First-principles data

Task: estimate the DFT (LDA) result for tetragonal TiAu2 (I4/mmm).
Answer: magnetic moment 0.00 μB per atom

Task: estimate the DFT-PBE result for trigonal ZrSi3C2Ge2 (P3m1).
Answer: V/N 15.1 Å³ per atom

Task: estimate the DFT-PBEsol result for Hf2SeS (Imm2).
Answer: DOS within ~0.2 eV of E_F 0.074 states/eV per atom

Task: estimate the DFT-PBEsol result for tetragonal InGaN2 (P4/mmm) (constrained to the InScN2 lattice).
Answer: bulk elastic modulus 139 GPa

Q: What does DFT (LDA) give for Mo2W3N5 (P-6m2)?
A: The calculated E_g is 0.00 eV.

Task: estimate the PET-OMat-S (machine-learned potential) result for trigonal HfTi2Mo3N6 (P3m1).
Answer: ΔH_f -0.96 eV per atom

Q: What does DFT-r2SCAN give for PtIr7Ge7Si (Cm)?
A: The DOS within ~0.4 eV of E_F is 0.360 states/eV per atom.

Task: estimate the DFT-PBE result for orthorhombic TiMnGa2 (Cmmm) (+2.25% biaxial strain parallel to (001)).
Answer: magnetic moment 0.58 μB per atom

Task: estimate the DFT-PBE result for cubic AlN (F-43m) (-1.6% biaxial strain parallel to (110)).
Answer: V/N 10.4 Å³ per atom
Measurements on unstrained AlN (P63mc) find a volume of 10.43 Å³/atom (diffraction).

Q: What does CHGNet 0.3.0 (machine-learned potential) give for B2 TiNi (Pm-3m) (remark: without LO-TO splitting)?
A: The maximum zone-center phonon frequency (no LO-TO splitting) is 116 cm^-1.

Task: estimate the DFT-PBE result for In2GaAlO6 (P-6m2) (+3% uniaxial strain along [0001]).
Answer: unit cell dimension a 3.297 Å, unit-cell edge length c 12.47 Å, crystal density 5.974 g/cm3, mean NN distance 2.001 Å, minimum distance from In to its nearest neighbors 2.211 Å and largest In–ligand distance in the first coordination shell 2.211 Å

Task: estimate the DFT-PBEsol result for trigonal CaZnO2 (P3m1).
Answer: crystal density 3.967 g/cm3, mean NN distance 2.036 Å, unit cell dimension a 3.493 Å, unit-cell edge length c 16.33 Å and mean Ca-site bond distance (CN = 4) 2.181 Å

Q: What does DFT-PBE give for α-quartz GeO2 (-0.75% biaxial strain parallel to (11-20))?
A: The V/N is 14.2 Å³ per atom.
Measurements on unstrained GeO2 (P3121) find a volume of 13.54 Å³/atom (298 K, diffraction).

Task: estimate the DFT-PBE result for h-BN-type MgO (-2.4% biaxial strain parallel to (11-20)).
Answer: V/N 11.1 Å³ per atom
Experiment gives unstrained MgO (Fm-3m) a volume of 9.34 Å³/atom (296 K, diffraction).

Q: What does DFT-PBEsol give for cubic Hf3NbO8 (Pm-3m)?
A: The V/N is 10.6 Å³ per atom.

Task: estimate the MACE-MPA-0 (machine-learned potential) result for orthorhombic CoNi2Si6 (Immm) (-1% biaxial strain parallel to (001)).
Answer: energy difference ΔE with respect to the unstrained lattice 2.473 meV per atom and average in-plane stress (tensile positive) -3.057 GPa